DFT-HSE06 run on Ca₂Li₃SbO₆ [C2/m, #12] finished: calculated lowest direct bandgap = 5.12 eV
DFT-r2SCAN run on GaCd₂Te₂I₃ [P3m1, #156] finished: calculated lowest direct bandgap = 0.46 eV
r2SCAN+rVV10 run on TlF [P4̄2₁m, #113] finished: calculated lowest direct bandgap = 3.29 eV
HSE06+D3 run on ordered W₀.₅Mo₀.₅Se₂ [P6̄m2, #187] finished: calculated lowest direct bandgap = 1.93 eV, calculated band gap in the presence of spin-orbit coupling = 1.36 eV, density ρ = 7.98 g/cm³, formation energy with respect to competing phases = 52 meV/atom; vs measured: W0.5Mo0.5Se2 (monolayer, P63/mmc): optical gap = 1.57 eV (monolayer, 300 K, photoluminescence); W0.5Mo0.5Se2 (alloy, P63/mmc): smallest direct gap = 1.6 eV (80 K, reflectance)
DFT-PBEsol run on ilmenite-type MgNaCl₃ finished: calculated lowest direct bandgap = 5.25 eV
DFT-HSE06 run on CrVO4-type AlPO₄ finished: calculated lowest direct bandgap = 7.38 eV, density ρ = 3.47 g/cm³, formation energy with respect to competing phases = 99 meV/atom; vs measured: AlPO4 (phase not stated): density = 2.56 g/cm³ (specific gravity)
DFT-HSE06 run on AlKBr₄ [I4₁/a, #88] finished: calculated lowest direct bandgap = 5.28 eV
DFT-HSE06 run on WAg₂S₄ [I4̄2m, #121] finished: calculated lowest direct bandgap = 2.42 eV
DFT-HSE06 run on VRbCl₆ [R3̄, #148] finished: calculated lowest direct bandgap = 1.96 eV
DFT-HSE06 run on UCs₂O₄ [I4/mmm, #139] finished: calculated lowest direct bandgap = 3.80 eV
DFT-HSE06 run on Zn₂GeS₄ [I4̄, #82] finished: calculated lowest direct bandgap = 3.11 eV
DFT-HSE06 run on HfKCsCl₆ [P4̄3m, #215] finished: calculated lowest direct bandgap = 5.50 eV
DFT-HSE06 run on LiSb₃O₄Cl₂ [Amm2, #38] finished: calculated lowest direct bandgap = 3.52 eV, calculated band gap in the presence of spin-orbit coupling = 2.86 eV
DFT-HSE06 run on TiK₄OS₃ [R3m, #160] finished: calculated lowest direct bandgap = 3.83 eV, density ρ = 1.90 g/cm³, formation energy with respect to competing phases = 91 meV/atom
DFT-HSE06 run on Hf₅O₇F₆ [Pmma, #51] finished: calculated lowest direct bandgap = 5.89 eV, calculated band gap in the presence of spin-orbit coupling = 5.77 eV, density ρ = 7.55 g/cm³, formation energy with respect to competing phases = 23 meV/atom
DFT-HSE06 run on MgCa₂PN [Ima2, #46] finished: calculated lowest direct bandgap = 2.08 eV
DFT-HSE06 run on Zn₃LiKO₄ [Cm, #8] finished: calculated lowest direct bandgap = 3.32 eV, density ρ = 4.55 g/cm³, formation energy with respect to competing phases = -3 meV/atom
DFT-HSE06 run on ordered Rb₀.₅Na₀.₅NbO₃ [R3, #146] finished: calculated lowest direct bandgap = 3.76 eV
DFT-HSE06 run on AlTlF₄ [C2/c, #15] finished: calculated lowest direct bandgap = 5.65 eV, density ρ = 5.99 g/cm³, formation energy with respect to competing phases = -12 meV/atom; vs measured: AlTlF4 (tetragonal, P4/mmm): density = 6.09 g/cm³
DFT-HSE06 run on Na4SnW3O12 [Cc] finished: calculated lowest direct bandgap = 4.44 eV
DFT-HSE06 run on HNO₃ [Cmc2₁, #36] finished: calculated lowest direct bandgap = 5.59 eV
DFT-r2SCAN run on LuN [Fm-3m] finished: calculated lowest direct bandgap = 0.89 eV; vs measured: smallest direct gap = 1.6 eV (optical interband edge)
DFT-HSE06 run on PdRb₂Te₂ [Immm, #71] finished: calculated lowest direct bandgap = 1.81 eV
r2SCAN+rVV10 run on ScSCNCl₂ [Pmc2₁, #26] finished: calculated lowest direct bandgap = 2.16 eV
DFT-HSE06 run on ZnRbPO₄ [P2₁, #4] finished: calculated lowest direct bandgap = 5.74 eV
rev-vdW-DF2 run on HgPb₂O₂F₂ [C2/m, #12] finished: calculated lowest direct bandgap = 2.76 eV
DFT-HSE06 run on Hg₂Li₂Te₃ [Imm2, #44] finished: calculated lowest direct bandgap = 0.82 eV
DFT-HSE06 run on Sn₃Pt₂PdHf₃ [P3m1, #156] finished: calculated lowest direct bandgap = 1.80 eV
DFT-HSE06 run on KCuS [Pnma] finished: calculated lowest direct bandgap = 3.00 eV
DFT-HSE06 run on SnCsIBr₂ [Pmc2₁, #26] finished: calculated lowest direct bandgap = 0.93 eV; vs measured: SnCsIBr2 (alloy, Pm-3m): band gap = 1.65 eV (optical absorption onset)
DFT-HSE06 run on Bi₂Li₄KI [P4/mmm, #123] finished: calculated lowest direct bandgap = 0.57 eV
DFT-HSE06 run on HgIn2Se4 [Pc] finished: calculated lowest direct bandgap = 1.48 eV, calculated band gap in the presence of spin-orbit coupling = 1.36 eV; vs measured: HgIn2Se4 (I-4): band gap = 1.45 eV; HgIn2Se4 (I-4): band gap = 1.58 eV (experimental column of Table 2)